Calculated properties

According to r2SCAN+SOC, Au6SnGe (space group Pmm2) (-2.4% biaxial strain in the (001) plane) has an electronic DOS in a window of about ±0.2 eV centered on the Fermi energy of 0.287 states/eV per atom.

At the PET-OMat-S (machine-learned potential) level, WMoNi5Ir (space group Amm2) shows a bulk elastic modulus of 245 GPa.

According to TPSS, ordered Sn0.1Si0.4Ge0.5 (space group I-4m2) (+0.5% axial strain in the [110] direction) has a calculated minimum direct band gap of 0.206 eV.

At the PBEsol level, PtPdSi (space group F-43m) shows a volume of 15 Å^3/atom.

At the PET-MAD-S 1.6 (machine-learned potential) level, InGa2YN4 (space group P3m1) shows an elastic modulus C44 of 13.63 GPa.

At the LDA level, GaAlNP (space group P3m1) (-3% (0001) biaxial strain) shows a strain energy of 20.66 meV per atom and a mean in-plane stress (negative in compression) of -7.778 GPa.

At the r2SCAN level, MnPtAlSn (space group F-43m) (cell parameters taken from MnNiAlSn) shows an electronic DOS in a window of about ±0.2 eV centered on the Fermi energy of 0.448 states/eV per atom, a Fermi-surface average of vF of 3.577 10⁵ m/s, a spin polarization near the Fermi level of -25.80 % and a maximum site-projected spin moment of 3.781 μ_B.

According to PET-OMat-S (machine-learned potential), PtPd2NiSi4 (space group Pm) (+2.4% (100) biaxial strain) has a volume of 15 Å^3/atom.

At the PET-OMAD-S (machine-learned potential) level, ZrTi2NbSi8 (space group Pm) (-2% uniaxial strain along [100]) shows a volume of 15 Å^3/atom.

According to HSE06, ordered Hf0.5Zr0.5GeO4 (space group I-4m2) has a calculated minimum direct band gap of 6.238 eV.

According to rigid-ion Morse (force field), MgZnO2 (space group C2/m) (-1.5% biaxial strain in the (001) plane) has a volume of 9 Å^3/atom.

According to PBEsol, BaH2 (space group Pnma) (+2.4% axial strain in the [100] direction) has a longest center-to-vertex distance in the Ba coordination polyhedron of 2.936 angstrom and a mean strain normal to the load axis of -0.510 %.

At the rVV10 level, GaInNSb (space group P3m1) (at 0.5 GPa) shows a volume of 21 Å^3/atom.

According to EAM (force field), fcc Al has a Hill shear modulus of 25.63 GPa, a Hill-averaged Young's modulus of 69.01 GPa, an elastic modulus C11 of 104.6 GPa, an elastic modulus C12 of 59.94 GPa and an elastic modulus C44 of 28.12 GPa. In the lab, it shows a shear modulus of 25.5 GPa (fcc), a Young's modulus of 69 GPa (bulk), a C11 of 108 GPa (fcc), a C12 of 62 GPa (fcc, single crystal, 298 K) and a C44 of 28.34 GPa (single crystal, 298 K).

At the Tersoff (force field) level, SiO2 (space group P6222) (+1.5% (0001) biaxial strain) shows a frequency of the lowest Γ-point optical mode (negative values denote imaginary frequencies) of -110.9 cm⁻¹.

According to PBEsol0, TaSbO5 (space group Pm) has a calculated minimum direct band gap of 4.003 eV.

At the r2SCAN level, a 2D sheet of SnS (+0.75% in-plane biaxial strain) (remark: doubtful: it relaxed to a cell whose proportions differ from the given one's by over 8%) shows an EA of 3.1 eV.

According to HSEsol, Sc2AlBiO6 (space group R3) (+2% (0001) biaxial strain) has a calculated E_gap of 3.7 eV.

At the LDA level, ordered PbS0.5Se0.25Te0.25 (space group C2/m) shows a formation energy per atom of -0.6 eV per atom.

According to PBE+D3(BJ), SbAlSe2Te (space group R3m) (remark: doubtful: the gap is so narrow that the bands may be inverted) has a hole eff. mass (directional harmonic avg.) of 0.233 m₀.

According to GFN1-xTB (tight binding), GeSn4 (space group R-3m) has an elastic modulus C44 of 17.00 GPa.

According to PET-OMAD-S (machine-learned potential), hcp Ag (space group P63/mmc) (started as hcp) has a Hill shear modulus of 40.87 GPa, a Hill-averaged Young's modulus of 109.6 GPa, an energy relative to the face-centred cubic (fcc) structure of 6.94 meV per atom, a Poisson's ratio (Hill) of 0.341, a longitudinal wave velocity of the polycrystalline aggregate of 3.965 km/s and a transverse sound velocity vt of the polycrystalline aggregate of 1.948 km/s. When Ag (Fm-3m) is measured, the shear modulus is 30.3 GPa (293 K, isotropic aggregate), the longitudinal speed of sound is 3.71 km/s (polycrystal) and the transverse speed of sound is 1590 m/s, or 1.59 km/s (from measured elastic properties). When Ag (fcc, Fm-3m) is measured, the Young's modulus is 75.8 GPa and the Poisson's ratio is 0.38.

According to PBEsol, ilmenite-type LiTaO3 (remark: doubtful: it includes the strain energy of another functional's geometry) has a formation energy per atom of -2.7 eV per atom. Experimentally, LiTaO3 (hexagonal, R3c) has a formation enthalpy of -1419.2 kJ/mol, or -2.9418 eV/atom (298 K).

According to HSE06, Bi2CoAlO6 (space group Pmm2) (remark: not the ground state) has a calculated E_gap of 2.3 eV.

At the TASK level, NaMnBi (space group P4/nmm) (+1.5% (110) biaxial strain) shows a hole eff. mass (directional harmonic avg.) of 0.314 m₀ and a maximum site-projected spin moment of 4.344 μ_B. Measurements on unstrained NaMnBi (PbFCl type, P4/nmm) find an ordered moment of 4.58 μB (for Mn, extrapolated to 0 K).

At the PBEsol level, Na3Cr3GeO8 (space group P2/m) shows a hole eff. mass (directional harmonic avg.) of 3.024 m₀ and a maximum site-projected spin moment of 2.725 μ_B.

At the HSE06 level, AuLi2AsO4 (space group P-42m) shows a calculated E_gap of 1.7 eV.

At the PBE level, Na2O (space group Pn-3m) shows a ρ of 1.589 g/cm^3, an average nearest-neighbour interatomic distance of 2.191 angstrom, a cell length a of 5.059 angstrom and a mean distance d_avg of the 2 nearest atoms from the Na site of 2.191 angstrom. In the lab, Na2O (Fm-3m) shows a density of 2.395 g/cm³.

At the PET-OMat-S (machine-learned potential) level, In4PAs2Sb (space group Pmm2) shows a Debye temperature from elastic wave velocities of 231.5 K.

At the HSE06 level, InSbSeTe2 (space group Cm) shows a calculated E_gap of 0.5 eV.

According to PBEsol, K2PbGeO4 (space group C2) has a volume of 18 Å^3/atom.

According to PET-OMat-S (machine-learned potential), AgFeP (space group P-62m) has a frequency of the lowest Γ-point optical mode (negative values denote imaginary frequencies) of -94.00 cm⁻¹.